- beryllium (P6₃/mmc, hexagonal), under 5 GPa pressure: GGA-PBE DOS near E_F (about ±0.2 eV) 0.049 states/eV per atom
- zincite (zinc oxide), under 2.5 GPa pressure: PET-MAD-S 1.6+D3(BJ) (machine-learned potential) V/N 11.5 Å3/atom [measured: ZnO (P63mc) at ambient pressure: volume = 11.90 Å³/atom (293 K, diffraction)]
- AuInPdSb (P3m1, trigonal): r²SCAN min. optical phonon freq. at Γ (imag. as negative) 68.97 cm^-1
- InN₃ScY (I4mm, tetragonal): LDA (VWN) orientationally averaged effective hole mass (harmonic average) 0.380 m_0
- INaS₄ (I4₁/amd, tetragonal): MACE-MPA-0 (machine-learned potential) (remark: without LO-TO splitting) highest optical phonon frequency at Γ 600 cm^-1
- ordered Ga₀.₅In₀.₅N (R3̄m, rhombohedral): WC m_e* 0.30 m_0
- zinc-blende BeSe (F-43m), -1.2% uniaxial strain along [110]: GW (G0W0 from PBE) theoretical E_g (direct) 5.791 eV [measured: unstrained BeSe (zincblende, F-43m): smallest direct gap = 5.5 eV (direct gap at zone centre)]
- diamond (carbon): r²SCAN V/N 5.7 Å3/atom [measured: volume = 5.67 Å³/atom (323 K, diffraction)]